formula, symmetry, case, measured, functional, result
ordered Sc0.6Al0.2Ga0.2N, "Imm2, no. 44", -, -, PBEsol, incompressibility 217 GPa
lanthanum molybdenum oxide (La2MoO6), "I-42m, no. 121", 12 GPa, "La2MoO6 (I-42m) at ambient pressure: band gap 3.65 eV (powder, absorption edge from reflection spectrum)", HSE06, calculated minimum vertical band gap 4.983 eV; median optical transition energy 9.687 eV
potassium barium mercury antimonide (KBaHgSb), "F-43m, no. 216", -, -, r2SCAN, cell volume per atom 35.9 Å³ per atom
K3InH2F4, "C2/m, no. 12", -, -, HSE06, mass per unit volume 2.792 g/cc; average nearest-neighbor distance ⟨d_NN⟩ 2.209 angstrom; lattice parameter a 10.45 angstrom; cell length b 6.601 angstrom; c-axis lattice parameter 6.515 angstrom; β (conventional cell) 124.8 degrees